With WC, we obtain for rhombohedral LaBiRuAlO$_6$ [R3, rhombohedral] a net moment of 0.09 μB/atom.
With MS-PBEl, we obtain for cubic FePtRhGe [F-43m, cubic] a net moment of 0.74 μB/atom.
With GGA-PBEsol, we obtain for tetragonal CuAgMnSnSe$_4$ [I-4, tetragonal] a net moment of 0.59 μB/atom.
With GGA-PBEsol, we obtain for Ti4Co2AlGa5 [I4mm] a net moment of 0.07 μB/atom.
With vdW-DF-cx, we obtain for L12 Fe$_3$Ga (+3% shear strain between [001] and [110]) a net moment of 1.71 μB/atom.
Calculations on tetragonal LaPdMnGe$_2$ [I-4m2, tetragonal] (-1% biaxial strain in the (110) plane) with LDA yield a net moment of 0.72 μB/atom.
As measured, CoFe (Pm-3m) has a saturation moment per atom of 2.35 μB (CuZn type, 0 K, ordered state). With GGA-PBEsol, we obtain for B2 CoFe [Pm-3m] a net moment of 2.24 μB/atom.
Calculations on tetragonal MoFe$_2$AlN [P4/mmm, tetragonal] with mBEEF yield a net moment of 0.79 μB/atom.
With LDA, we obtain for trigonal CaRh$_2$O$_6$ [P-31m, trigonal] a net moment of 0.00 μB/atom.
With vdW-DF-C09, we obtain for orthorhombic CuSiO$_3$ (copper metasilicate) [Pmma, orthorhombic] (-0.5% biaxial strain in the (001) plane) (remark: not the ground state) a net moment of 0.20 μB/atom.
In the lab, unstrained FePt (P4/mmm) shows a net moment of 1.7 μB/atom. Calculations on L10 FePt [P4/mmm] (on the lattice of RuPt) with GGA-PBEsol yield a net moment of 1.62 μB/atom.
Calculations on monoclinic MoTlOCl$_4$ [C2, monoclinic] (+0.75% biaxial strain in the (100) plane) with HSE yield a net moment of 0.14 μB/atom.